{"compound": "AlGa2In3N6", "space_group": "P31m", "method": "r²SCAN", "mean electron effective mass [electron masses]": 0.12}
{"compound": "Bi2S3", "space_group": "C2/m", "method": "rev-vdW-DF2", "mean electron effective mass [electron masses]": 0.21, "expt.": "Bi2S3 (Pnma): electron mass = 0.76 m_e (polycrystal, 3.4e+19 carriers per cm³, 295 K)"}
{"compound": "Ge2N4Sn", "space_group": "Cc", "method": "GGA-PBE", "mean electron effective mass [electron masses]": 0.13}
{"compound": "NaS2Y", "space_group": "R-3m", "method": "GGA-PBEsol", "remark": "doubtful", "mean electron effective mass [electron masses]": 0.52}
{"compound": "GaIn3P4", "space_group": "Cm", "method": "r²SCAN", "mean electron effective mass [electron masses]": 0.11}
{"compound": "GeN8Si5", "space_group": "I-4", "method": "revTPSS", "mean electron effective mass [electron masses]": 0.62}
{"compound": "HfPtS4", "space_group": "P2/m", "method": "GLLB-SC", "mean electron effective mass [electron masses]": 0.44}
{"compound": "Al4GaIn2O12Sc", "space_group": "P1", "method": "r²SCAN", "mean electron effective mass [electron masses]": 0.37}
{"compound": "Cd3Mg2O6Zn", "space_group": "Cm", "method": "GGA-PBEsol", "mean electron effective mass [electron masses]": 0.17}
{"compound": "Al2SSe", "space_group": "P63mc", "system": "ultrathin sheet, thickness 1 layer", "method": "r2SCAN+rVV10", "remark": "doubtful", "mean electron effective mass [electron masses]": 0.54}
{"compound": "BiSb3Se4Te2", "space_group": "Pm", "method": "r2SCAN+D3(BJ)", "mean electron effective mass [electron masses]": 0.13}
{"compound": "GeMg2N4Si", "space_group": "Pc", "method": "GLLB-SC", "mean electron effective mass [electron masses]": 0.33}
{"compound": "1T-Se2Sn", "system": "ultrathin sheet, 4 monolayers", "method": "r2SCAN+rVV10", "mean electron effective mass [electron masses]": 0.32}
{"compound": "Cl4Cs3K", "space_group": "Pm-3m", "method": "rSCAN", "mean electron effective mass [electron masses]": 0.45}
{"compound": "AlAs3Ga2", "space_group": "Cc", "method": "MS2", "mean electron effective mass [electron masses]": 0.17}
{"compound": "Na2MgSeS", "space_group": "I212121", "method": "LDA", "mean electron effective mass [electron masses]": 0.25}
{"compound": "Br2CsK", "space_group": "R-3m", "method": "WC", "mean electron effective mass [electron masses]": 0.38}
{"compound": "MgO8Sn6Zn", "system": "ultrathin sheet", "method": "r²SCAN", "mean electron effective mass [electron masses]": 0.66}
{"compound": "Br4Cl3IIn4Tl4", "space_group": "I4mm", "method": "LDA", "mean electron effective mass [electron masses]": 0.16}
{"compound": "CsSnI2Br perovskite", "space_group": "P4/mmm", "method": "rSCAN", "mean electron effective mass [electron masses]": 0.09}
{"compound": "HgPbTe2", "space_group": "R3m", "system": "ultrathin sheet, thickness 1 layer", "method": "PBE+D3(BJ)", "mean electron effective mass [electron masses]": 0.07}
{"compound": "Ge4SnSiN8", "space_group": "Pm", "method": "GGA-PBEsol", "mean electron effective mass [electron masses]": 0.26}
{"compound": "O4Sn3Zn", "space_group": "Pmm2", "method": "mBJ", "mean electron effective mass [electron masses]": 0.55}
{"compound": "LaSc2GaO6", "space_group": "R3", "method": "r²SCAN", "remark": "doubtful", "mean electron effective mass [electron masses]": 3.33}
{"compound": "InNaTe2", "space_group": "I4/mcm", "method": "GGA-PBEsol", "mean electron effective mass [electron masses]": 0.21}
{"compound": "S4SnZr", "space_group": "P2/m", "system": "ultrathin sheet, thickness 1 layer", "method": "PBE+D3(BJ)", "mean electron effective mass [electron masses]": 0.36}
{"compound": "InGaAl4As4Sb2", "space_group": "Cm", "method": "GGA-PBEsol", "mean electron effective mass [electron masses]": 0.08}
{"compound": "WMoSeTe3", "space_group": "C2/m", "system": "sheet, 1 layer", "method": "PW91", "remark": "doubtful", "mean electron effective mass [electron masses]": 0.50}
{"compound": "NaLiH4N2", "space_group": "Fdd2", "method": "PBEsol+D3(BJ)", "mean electron effective mass [electron masses]": 0.45}
{"compound": "Mo4SSe3Te4", "system": "ultrathin sheet", "method": "LDA", "mean electron effective mass [electron masses]": 2.02}
{"compound": "Ba4HfS12Zr3", "space_group": "P-1", "method": "rev-vdW-DF2", "mean electron effective mass [electron masses]": 0.28}
{"compound": "BiSbSeTe2", "space_group": "R3m", "system": "ultrathin sheet, thickness 1 layer", "method": "r²SCAN", "mean electron effective mass [electron masses]": 0.11}